DFT results

| Crystal | Space group | observed | Method | Bulk modulus [GPa] |
|---|---|---|---|---|
| orthorhombic ZnSb | Pbca | bulk modulus = 54.8 GPa (roughly, at 300 K, from ultrasonic elastic constants) | rVV10 | 46 |
| tephroite (manganese orthosilicate) | - | bulk modulus = 128 GPa (300 K, isothermal, isotropic average) | PET-OMat, Reuss's bound at 300 K, on a structure that the potential relaxed and DFT didn't | 108 |